Simulation summary

Within r²SCAN, tetragonal Cr3B2 (P4/mbm) is found to have a highest phonon frequency ω_max of 783 1/cm, an average phonon frequency of 403 1/cm, a Debye characteristic temperature from the first moment of the phonon spectrum of 772 K, a width of the widest forbidden frequency range between phonon bands of 160 1/cm, a zero-point energy (ZPE) of 74.9 meV/atom and a constant-volume specific heat (Cv, 298 K) of 0.511 J/g·K.
rhombohedral Co3Sn2S2 (R-3m) was studied in r²SCAN (remark: may be too low, without LO-TO splitting), where its highest phonon frequency ω_max equals 420 1/cm.
Within r²SCAN, Ca5Si2N6 (C2/c) is found to have a highest phonon frequency ω_max of 945 1/cm, a highest longitudinal-optic mode frequency at the Brillouin zone centre of 945 1/cm, an average phonon frequency of 390 1/cm, a Debye characteristic temperature from the first moment of the phonon spectrum of 748 K, a width of the widest forbidden frequency range between phonon bands of 36 1/cm and a zero-point energy (ZPE) of 72.5 meV/atom.
Sr5SnSe6 (C2/m) was studied in r2SCAN+rVV10, where its highest phonon frequency ω_max equals 202 1/cm, its highest longitudinal-optic mode frequency at the Brillouin zone centre equals 202 1/cm, its average phonon frequency equals 114 1/cm, its Debye characteristic temperature from the first moment of the phonon spectrum equals 219 K, its width of the widest forbidden frequency range between phonon bands equals 0 1/cm and its zero-point energy (ZPE) equals 21.2 meV/atom.
CoSb3 (Im-3) was studied in r²SCAN, where its highest phonon frequency ω_max equals 282 1/cm, its highest longitudinal-optic mode frequency at the Brillouin zone centre equals 282 1/cm, its average phonon frequency equals 161 1/cm, its Debye characteristic temperature from the first moment of the phonon spectrum equals 309 K, its width of the widest forbidden frequency range between phonon bands equals 42 1/cm and its zero-point energy (ZPE) equals 29.9 meV/atom. In experiments on it, the Debye temperature is 307 K (skutterudite).
cubic Mn2Fe21B6 (Fm-3m) was studied in r²SCAN, where its highest phonon frequency ω_max equals 607 1/cm, its average phonon frequency equals 281 1/cm, its Debye characteristic temperature from the first moment of the phonon spectrum equals 538 K, its width of the widest forbidden frequency range between phonon bands equals 162 1/cm, its zero-point energy (ZPE) equals 52.2 meV/atom and its constant-volume specific heat (Cv, 298 K) equals 0.452 J/g·K.
tetragonal C8H8Cl2CoN4 (I4_122) was studied in r2SCAN+rVV10, where its highest phonon frequency ω_max equals 3226 1/cm, its average phonon frequency equals 1032 1/cm, its Debye characteristic temperature from the first moment of the phonon spectrum equals 1979 K, its width of the widest forbidden frequency range between phonon bands equals 1575 1/cm, its zero-point energy (ZPE) equals 191.9 meV/atom and its constant-volume specific heat (Cv, 298 K) equals 0.831 J/g·K.
Within r2SCAN+U, monoclinic AgCoF5 (C2/c) is found to have a highest phonon frequency ω_max of 640 1/cm, a highest longitudinal-optic mode frequency at the Brillouin zone centre of 640 1/cm, an average phonon frequency of 261 1/cm, a Debye characteristic temperature from the first moment of the phonon spectrum of 500 K, a width of the widest forbidden frequency range between phonon bands of 0 1/cm and a zero-point energy (ZPE) of 48.5 meV/atom.
Within r²SCAN, monoclinic NaCuO2 (C2/m) is found to have a highest phonon frequency ω_max of 723 1/cm, a highest longitudinal-optic mode frequency at the Brillouin zone centre of 723 1/cm, an average phonon frequency of 346 1/cm, a Debye characteristic temperature from the first moment of the phonon spectrum of 663 K, a width of the widest forbidden frequency range between phonon bands of 71 1/cm and a zero-point energy (ZPE) of 64.3 meV/atom.
MgNi2P (Pnma) was studied in r²SCAN, where its highest phonon frequency ω_max equals 419 1/cm, its average phonon frequency equals 234 1/cm, its Debye characteristic temperature from the first moment of the phonon spectrum equals 449 K, its width of the widest forbidden frequency range between phonon bands equals 42 1/cm, its zero-point energy (ZPE) equals 43.5 meV/atom and its constant-volume specific heat (Cv, 298 K) equals 0.513 J/g·K.
Within r²SCAN, ScAlO3 perovskite (Pnma) is found to have a highest phonon frequency ω_max of 811 1/cm, a highest longitudinal-optic mode frequency at the Brillouin zone centre of 811 1/cm, an average phonon frequency of 435 1/cm, a Debye characteristic temperature from the first moment of the phonon spectrum of 835 K, a width of the widest forbidden frequency range between phonon bands of 0 1/cm and a zero-point energy (ZPE) of 80.9 meV/atom.
Within r²SCAN, LaYO2(CN2) (P3m1) is found to have a highest phonon frequency ω_max of 2206 1/cm, a highest longitudinal-optic mode frequency at the Brillouin zone centre of 2206 1/cm, an average phonon frequency of 435 1/cm, a Debye characteristic temperature from the first moment of the phonon spectrum of 835 K, a width of the widest forbidden frequency range between phonon bands of 714 1/cm and a zero-point energy (ZPE) of 80.9 meV/atom.
Within r²SCAN, double perovskite LiLa2TaO6 is found to have a highest phonon frequency ω_max of 740 1/cm, an average phonon frequency of 312 1/cm, a Debye characteristic temperature from the first moment of the phonon spectrum of 598 K, a width of the widest forbidden frequency range between phonon bands of 77 1/cm, a zero-point energy (ZPE) of 58.0 meV/atom and a constant-volume specific heat (Cv, 298 K) of 0.358 J/g·K.
Within r2SCAN+rVV10, monoclinic (C10H10N2I)(PF6) (C2/m) (remark: has imaginary modes) is found to have a highest phonon frequency ω_max of 3233 1/cm.
Fe3Si2O8 (P21/c) was studied in r2SCAN+U, where its highest phonon frequency ω_max equals 1038 1/cm, its highest longitudinal-optic mode frequency at the Brillouin zone centre equals 1038 1/cm, its average phonon frequency equals 446 1/cm, its Debye characteristic temperature from the first moment of the phonon spectrum equals 856 K, its width of the widest forbidden frequency range between phonon bands equals 157 1/cm and its zero-point energy (ZPE) equals 83.0 meV/atom.
orthorhombic Cu2MgSiSe2S2 (Fmm2) was studied in r²SCAN, where its highest phonon frequency ω_max equals 494 1/cm, its highest longitudinal-optic mode frequency at the Brillouin zone centre equals 494 1/cm, its average phonon frequency equals 213 1/cm, its Debye characteristic temperature from the first moment of the phonon spectrum equals 408 K, its width of the widest forbidden frequency range between phonon bands equals 39 1/cm and its zero-point energy (ZPE) equals 39.5 meV/atom.
monoclinic C4H4BrCsN2O3 (P2_1/c) was studied in r2SCAN+rVV10, where its highest phonon frequency ω_max equals 3308 1/cm, its highest longitudinal-optic mode frequency at the Brillouin zone centre equals 3308 1/cm, its average phonon frequency equals 904 1/cm, its Debye characteristic temperature from the first moment of the phonon spectrum equals 1735 K, its width of the widest forbidden frequency range between phonon bands equals 1207 1/cm and its zero-point energy (ZPE) equals 168.2 meV/atom.
hexagonal SrZnOS (P6_3mc) was studied in r²SCAN, where its highest phonon frequency ω_max equals 618 1/cm, its average phonon frequency equals 229 1/cm, its Debye characteristic temperature from the first moment of the phonon spectrum equals 438 K, its width of the widest forbidden frequency range between phonon bands equals 102 1/cm, its zero-point energy (ZPE) equals 42.5 meV/atom and its constant-volume specific heat (Cv, 298 K) equals 0.438 J/g·K.
antiperovskite Ca3BiN (Pm-3m) was studied in r²SCAN, where its highest phonon frequency ω_max equals 462 1/cm, its highest longitudinal-optic mode frequency at the Brillouin zone centre equals 408 1/cm, its average phonon frequency equals 195 1/cm, its Debye characteristic temperature from the first moment of the phonon spectrum equals 374 K, its width of the widest forbidden frequency range between phonon bands equals 0 1/cm and its zero-point energy (ZPE) equals 36.3 meV/atom.
monoclinic NaC6O2Br4 (P2_1/c) was studied in r2SCAN+rVV10 (remark: may be too low, without LO-TO splitting), where its highest phonon frequency ω_max equals 1583 1/cm.
Within r²SCAN, ZnWO4 (P2/c) is found to have a highest phonon frequency ω_max of 912 1/cm, an average phonon frequency of 378 1/cm, a Debye characteristic temperature from the first moment of the phonon spectrum of 726 K, a width of the widest forbidden frequency range between phonon bands of 0 1/cm, a zero-point energy (ZPE) of 70.3 meV/atom and a constant-volume specific heat (Cv, 298 K) of 0.356 J/g·K.
Tl2PbCu(NO2)6 (Fmmm) was studied in r²SCAN, where its highest phonon frequency ω_max equals 1391 1/cm, its average phonon frequency equals 433 1/cm, its Debye characteristic temperature from the first moment of the phonon spectrum equals 831 K, its width of the widest forbidden frequency range between phonon bands equals 418 1/cm, its zero-point energy (ZPE) equals 80.5 meV/atom and its constant-volume specific heat (Cv, 298 K) equals 0.414 J/g·K.
monoclinic Rb3BS3 (P2_1/c) was studied in r2SCAN+rVV10, where its highest phonon frequency ω_max equals 832 1/cm, its highest longitudinal-optic mode frequency at the Brillouin zone centre equals 832 1/cm, its average phonon frequency equals 211 1/cm, its Debye characteristic temperature from the first moment of the phonon spectrum equals 404 K, its width of the widest forbidden frequency range between phonon bands equals 285 1/cm and its zero-point energy (ZPE) equals 39.2 meV/atom.
Within r2SCAN+U, orthorhombic FeTaO4 (Pbcn) is found to have a highest phonon frequency ω_max of 873 1/cm, an average phonon frequency of 372 1/cm, a Debye characteristic temperature from the first moment of the phonon spectrum of 713 K, a width of the widest forbidden frequency range between phonon bands of 0 1/cm, a zero-point energy (ZPE) of 69.1 meV/atom and a constant-volume specific heat (Cv, 298 K) of 0.375 J/g·K.
Within r2SCAN+U, triclinic MnSc2VO6 (P1) is found to have a highest phonon frequency ω_max of 732 1/cm, a highest longitudinal-optic mode frequency at the Brillouin zone centre of 732 1/cm, an average phonon frequency of 361 1/cm, a Debye characteristic temperature from the first moment of the phonon spectrum of 692 K, a width of the widest forbidden frequency range between phonon bands of 0 1/cm and a zero-point energy (ZPE) of 67.0 meV/atom.
Within r2SCAN+rVV10, trigonal Ba3Te2S (P-3m1) is found to have a highest phonon frequency ω_max of 216 1/cm, a highest longitudinal-optic mode frequency at the Brillouin zone centre of 216 1/cm, an average phonon frequency of 97 1/cm, a Debye characteristic temperature from the first moment of the phonon spectrum of 186 K, a width of the widest forbidden frequency range between phonon bands of 0 1/cm and a zero-point energy (ZPE) of 18.0 meV/atom.
Within r²SCAN, BaZrO3 (Imma) is found to have a highest phonon frequency ω_max of 800 1/cm, an average phonon frequency of 279 1/cm, a Debye characteristic temperature from the first moment of the phonon spectrum of 536 K, a width of the widest forbidden frequency range between phonon bands of 139 1/cm, a zero-point energy (ZPE) of 51.9 meV/atom and a constant-volume specific heat (Cv, 298 K) of 0.377 J/g·K. As measured, BaZrO3 (Pm-3m) has a Debye temperature of 544 K (from elastic constants, ultrasonic pulse echo).
orthorhombic AgBiSCl2 (Cmcm) was studied in r²SCAN, where its highest phonon frequency ω_max equals 310 1/cm, its average phonon frequency equals 135 1/cm, its Debye characteristic temperature from the first moment of the phonon spectrum equals 259 K, its width of the widest forbidden frequency range between phonon bands equals 0 1/cm, its zero-point energy (ZPE) equals 25.1 meV/atom and its constant-volume specific heat (Cv, 298 K) equals 0.283 J/g·K.
rhombohedral Ag3MnSc3S8 (R-3m) was studied in r²SCAN (remark: has imaginary modes; may be too low, without LO-TO splitting), where its highest phonon frequency ω_max equals 356 1/cm.
Within r2SCAN+rVV10, Hg4CdTeSe4 (I-4m2) (remark: may be too low, without LO-TO splitting) is found to have a highest phonon frequency ω_max of 186 1/cm.
Within r2SCAN+U, beta-BaV2(P2O7)2 is found to have a highest phonon frequency ω_max of 1275 1/cm, a highest longitudinal-optic mode frequency at the Brillouin zone centre of 1269 1/cm, an average phonon frequency of 504 1/cm, a Debye characteristic temperature from the first moment of the phonon spectrum of 966 K, a width of the widest forbidden frequency range between phonon bands of 126 1/cm and a zero-point energy (ZPE) of 93.7 meV/atom.
TaW7 (P4/mmm) was studied in r²SCAN, where its highest phonon frequency ω_max equals 224 1/cm, its average phonon frequency equals 164 1/cm, its Debye characteristic temperature from the first moment of the phonon spectrum equals 315 K, its width of the widest forbidden frequency range between phonon bands equals 0 1/cm, its zero-point energy (ZPE) equals 30.6 meV/atom and its constant-volume specific heat (Cv, 298 K) equals 0.129 J/g·K.